{"formula": "Li2N10Zr7", "sg": "C2/m, No. 12", "xc": "DFT-r2SCAN", "net spin moment [Bohr magnetons per atom]": 0.0}
{"formula": "Cs2TeO4", "sg": "Pnma", "xc": "DFT-r2SCAN", "hole self-trapping energy [eV]": 0.95, "depth of the in-gap state of the self-trapped hole [eV]": 2.35}
{"formula": "Ir8Si", "sg": "Cmmm, No. 65", "xc": "DFT-r2SCAN", "enthalpy of formation [eV/atom]": -0.1}
{"formula": "Fe3Si", "sg": "Pm-3n", "xc": "DFT-r2SCAN", "mean atomic volume [Å^3/atom]": 12, "experiment": "Fe3Si (Fm-3m): volume 11.24 Å³/atom (diffraction)"}
{"formula": "AlHf2N2Sb", "sg": "P63/mmc, No. 194", "xc": "DFT-r2SCAN", "mean atomic volume [Å^3/atom]": 14}
{"formula": "Ag4AuIn4Li5O20Sc6", "sg": "C2/m, No. 12", "xc": "DFT-r2SCAN", "mean atomic volume [Å^3/atom]": 12}
{"formula": "TlIn4O5(OH)Cl4", "sg": "Cmc21", "case": "(010) surface", "xc": "band alignment in G0W0 (on r2SCAN's bands)", "G0W0 ionization potential [eV]": 8.48, "depth of the G0W0 conduction band minimum below the vacuum level at the most stable surface [eV]": 6.21}
{"formula": "ZrGa2-type Al2Ti(311) slab", "xc": "DFT-r2SCAN", "vacuum work function [eV]": 4.5}
{"formula": "Ge3NTi2", "sg": "P63/mmc, No. 194", "xc": "DFT-PBEsol", "net spin moment [Bohr magnetons per atom]": 0.0}
{"formula": "UPt5Cd2", "sg": "P4/mmm", "xc": "DFT-r2SCAN", "net spin moment [Bohr magnetons per atom]": 0.0}
{"formula": "Nb8O", "sg": "Fmmm", "xc": "DFT-r2SCAN", "density ρ [g/cm³]": 8.32, "decomposition energy (negative if stable) [meV atom⁻¹]": 28, "cohesive energy of the solid [eV/atom]": 6.50, "density of states at the Fermi level [per eV per atom]": 0.73}
{"formula": "Mo2O14Ta2W", "sg": "R-3m, No. 166", "xc": "r2SCAN+rVV10", "calculated Eg [eV]": 2.4}
{"formula": "FeIrP6", "sg": "C2/m", "xc": "DFT-r2SCAN", "remark": "the magnetic order is undecided", "net spin moment [Bohr magnetons per atom]": 0.1}
{"formula": "CaRh3Te6", "sg": "P-31m, No. 162", "xc": "DFT-r2SCAN", "bulk modulus B0 [GPa]": 42}
{"formula": "C2Re3Tc", "sg": "P63/mmc, No. 194", "xc": "DFT-r2SCAN", "net spin moment [Bohr magnetons per atom]": 0.0}
{"formula": "Hf5TiN8", "sg": "I-4", "case": "no spin", "xc": "r2SCANh", "mean atomic volume [Å^3/atom]": 11}